{"compound": "O5TaV", "space_group": "Pmn21", "system": "(1 0 0)-oriented surface, d_slab = 7.5 Å", "method": "revPBE", "VBM depth below vacuum [eV]": 6.50}
{"compound": "wurtzite gallium monoarsenide", "space_group": "P63mc", "method": "bond-order (force field)", "mean atomic volume [Å3/atom]": 22.7, "lab value": "GaAs (F-43m): volume 22.59 Å³/atom (diffraction)"}
{"compound": "Ni3Sn", "space_group": "P63/mmc", "method": "r²SCAN", "remark": "doubtful", "average DOS within approximately ±0.2 eV of the Fermi level [states/eV per atom]": 0.552}
{"compound": "WMoTe4", "space_group": "P-6m2", "system": "neutral Te vacancy (next to 3 Mo), 24-atom cell, from the pure elements", "method": "PET-MAD-S 1.6 (machine-learned potential)", "remark": "doubtful: it includes the strain energy of another functional's geometry", "energy of formation [eV]": 2.57}
{"compound": "InN3Ti2", "space_group": "P-3m1", "system": "neutral V_N center (next to 6 Ti), supercell size: 24 atoms", "method": "GGA-PBEsol", "average displacement of first-nearest-neighbor atoms away from the defect site [Å]": 0.081, "displacement d_max of the most displaced host atom [Å]": 0.082}
{"compound": "Sn4As3", "space_group": "R-3m", "system": "(10-11) surface, 3.5 Å film", "method": "GGA-PBEsol", "remark": "doubtful", "average DOS within approximately ±0.2 eV of the Fermi level [states/eV per atom]": 0.371}
{"compound": "LaO8Si2Ta", "space_group": "I-4m2", "method": "SevenNet-0 (machine-learned potential)", "lowest optical-branch frequency at the BZ center (negative for an imaginary mode) [1/cm]": 105.6}
{"compound": "sodium thallide", "system": "thin (110)-oriented layer, around 8 angstroms thick, outermost sodium swapped out for cadmium", "method": "GGA-PBE", "work function φ [eV]": 3.76}
{"compound": "CoPtSi4", "space_group": "R-3m", "system": "(11-20)-oriented surface, d_slab = 5.9 Å", "method": "GGA-PBEsol", "work function φ [eV]": 4.95}
{"compound": "L10 MnPt", "system": "(1 0 1)-oriented surface, d_slab = 8.9 Å", "method": "SevenNet-0 (machine-learned potential)", "remark": "not the ground state", "surface energy [J m⁻²]": 1.24}
{"compound": "rocksalt lithium hydride", "system": "neutral V_H center, supercell of 54 atoms, under lithium-rich conditions", "method": "GGA-PBEsol", "energy of formation [eV]": 0.57}
{"compound": "AsGa2P", "space_group": "Pmn21", "system": "(1 0 0)-oriented surface, d_slab = 3.9 Å", "method": "revPBE+D3", "VBM depth below vacuum [eV]": 5.21}